Calculated properties

At the MACE-MPA-0 (machine-learned potential) level, pyrochlore Sc2Si2O7 [Fd-3m] (-2% isotropic strain within the (111) plane) shows an atomic volume of 9 Å³/atom. In experiments on unstrained Sc2Si2O7 (C2/m), the volume is 11.47 Å³/atom (diffraction). At the rMS-RPBEl level, BaS2 [I4/mcm] shows a heat of formation of -1.4 eV/atom.